| compound | symmetry | case | theory | remark | result | experiment |
|---|---|---|---|---|---|---|
| Sr2TaN3 | C2/c | - | HSE06 | - | computed energy band gap 3.5 eV | - |
| Ta3In | Pm-3n | - | optB86b-vdW | - | ΔHf 0.1 eV per atom | - |
| Ba2SrTeO6 | R-3 | - | r²SCAN | - | lattice thermal conductivity along the most conductive direction at 300 K (BTE, r2SCAN) 0.89 W/mK | - |
| SrGa2Te4 | Cccm | - | DD-r2SCANH with spin-orbit coupling | - | computed energy band gap 1.2 eV | SrGa2Te4 (I4/mcm): band gap = 0.93 eV (powder, 295 K, diffuse reflectance) |
| SrHfSb2(10-14) slab | R-3m | - | r2SCAN+rVV10 | - | specific surface energy 0.6 J m⁻² | - |
| NbP | I41md | - | r²SCAN | - | V/N 16 Å³/atom | - |
| La2Pd21P6 | Fm-3m | - | r²SCAN | - | net magnetization 0.0 Bohr magnetons per atom | - |
| HfF4 | C2/c | - | HSE06 | - | computed minimum direct energy gap 7.90 eV | - |
| Ag2Mg2TeO6 | C2/m | - | r²SCAN | - | net magnetization 0.0 Bohr magnetons per atom | - |
| scheelite-type yttrium arsenate | - | - | r2SCAN+rVV10 | - | rigidity modulus 80 GPa; Young's modulus of elasticity 205 GPa | - |
| wurtzite mercury selenide | P63mc | - | r²SCAN | - | rigidity modulus 13 GPa; Young's modulus of elasticity 37 GPa | HgSe (F-43m): shear modulus = 14.8 GPa (isotropic average of measured elastic constants) |
| LaNi2Ge2 | C2/c | - | r²SCAN | - | RMS Fermi velocity vF,rms 3.23 10⁵ m/s; ωp,mid/ωp,min 1.11 | - |
| Ca5VO6 | C2/m | - | r²SCAN | - | highest magnetic moment on any atom 2.23 μB; min(E_non-FM) − EFM -70 meV per magnetic atom | - |
| boron monosulfide (BS) | R3m | - | HSE06+D3 | - | V/N 13 Å³/atom | - |
| BaY2NiO5 | Immm | temperature: 300, mass of: Ba, mass: 34.0 | Boltzmann equation in r2SCAN, with Ba's mass set to 34 | without scattering by spins | κl,avg (300 K, BTE, r2SCAN, mass of one element modified) 4.03 W/mK; lattice thermal conductivity along the most conductive direction at 300 K (BTE, r2SCAN, atomic mass of one element changed) 4.79 W/mK; lowest directional κL at 300 K (r2SCAN, phonon BTE, mass of one element altered) 3.48 W/mK; ratio of κph along the most conductive direction to that along the least conductive at 300 K with one element assigned a different mass (Boltzmann transport, r²SCAN meta-GGA) 1.37; isotopically pure average lattice thermal conductivity at 300 K (r2SCAN, BTE, one element's mass changed) 4.04 W/mK; BTE-calculated LTC along the a axis at 300 K using r2SCAN with one element assigned a different mass 4.79 W/mK | - |
| Hf3AlO | Cmcm | - | r2SCAN, for the best-conducting or the mean polarisation | above a zero of ε1 at 1.43 eV that is too damped to count | lowest plasmon resonance energy (max-conductivity or avg. polarization) 17.35 eV | - |
| Sc5ZrC4 | C2/m | - | r²SCAN | - | highest magnetic moment on any atom 0.09 μB; magnetization 0.08 T; absolute DOS spin polarization at EF 33 % | - |
| Zr3SnO8 | Fmm2 | - | an optimally tuned hybrid (PBE-based, with a spin-orbit correction) | - | computed energy difference ΔEg between the smallest direct and fundamental band gaps using the optimally tuned (OT) hybrid 0.10 eV | - |
| CdIn4As4Se | R3m | - | r²SCAN | - | ρ 5.52 g/cm³; ΔE vs. competing phases 9 meV per atom; cohesive energy (E_coh) 2.92 eV per atom | - |
| MnV2O5 | Cmcm | - | r²SCAN | - | bulk modulus 171 GPa | - |
| LaMoN3 | C2/c | - | r²SCAN | - | ΔHf -1.1 eV per atom | - |
| MgSeO3 | Pnma | - | r2SCAN+rVV10 | - | net magnetization 0.0 Bohr magnetons per atom | - |
| Y2AlGe2Si | Pnma | - | r²SCAN | - | V/N 21 Å³/atom | - |
| Sc3Bi2Se | P-3m1 | - | r²SCAN | - | net magnetization 0.0 Bohr magnetons per atom | - |